Simulation summary

| crystal | space group | system | observed | theory | remark | volume [Å³/atom] |
|---|---|---|---|---|---|---|
| InGaS3 | P61 | -1% biaxial strain in the (0001) plane | - | DFT (r2SCAN) | - | 24 |
| PtSi | C2/m | - | PtSi (Pnma): volume = 14.79 Å³/atom (diffraction) | N12 | - | 15 |
| GaVSe4 | P1 | - | - | DFT-PBEsol | - | 20 |
| Sr2Ni2SnSi3 | Cm | +1.5% [100] uniaxial strain | - | HISS | - | 20 |
| Hf3TiBi2As2 | P-6m2 | - | - | DFT-PBEsol | - | 21 |
| Pt2Al3 | P63/mmc | P = 9 GPa | - | DFT-PBEsol | - | 16 |
| Zn8SeTe7 | R3m | - | - | MACE-MPA-0 (machine-learned potential) | - | 29 |
| CrRuFe2 | P4/mmm | +1.6% uniaxial strain along [110] | - | SevenNet-l3i5 (machine-learned potential) | - | 12 |
| ReF6 | R-3 | - | - | r²SCAN+D3(BJ) | - | 14 |
| Fe3As | P63/mmc | spin-parallel state | - | WC | - | 12 |
| LaSeCl | Pmmn | - | - | PET-OMat-S+D3(BJ) (machine-learned potential) | - | 29 |
| Ir3RuTe8 | R-3 | - | - | SevenNet-0 (machine-learned potential) | - | 23 |
| Li3MoO3F3 | R3 | - | - | DFT (r2SCAN) | - | 10 |
| HfN | P-62m | - | HfN (Fm-3m): volume = 11.53 Å³/atom (diffraction) | SevenNet-l3i5 (machine-learned potential) | - | 13 |
| AgHS | Aem2 | - | - | PET-OMAD-S+D3(BJ) (machine-learned potential) | doubtful: it relaxed to a cell whose proportions differ from the given one's by over 8% | 16 |
| In3PAsSb | Pm | -3.6% uniaxial strain along [100] | - | DFT-PBEsol | - | 29 |
| Pt2Ni3Ge4 | P3m1 | - | - | hybrid DFT (HSE06) | - | 15 |
| Au2Cu | Fmmm | I4mm order | - | DFT-PBEsol | - | 15 |
| SrO2 | Pnma | biaxial ε∥ = +0.8%, (001) plane | unstrained SrO2 (I4/mmm): volume = 13.76 Å³/atom (diffraction) | DFT (r2SCAN) | - | 17 |
| SrZn3Ga | I4mm | - | - | WC | - | 19 |
| C10ZnMn2O10 | P-1 | - | - | rVV10 | - | 15 |
| Bi6Se5 | C2/m | - | - | PET-MAD-S 1.6 (machine-learned potential) | - | 30 |
| V2Ir | I4/mmm | - | - | rMS-RPBEl | - | 13 |
| CuN3 | I41/amd | P = 4 GPa | - | rev-vdW-DF2 | - | 11 |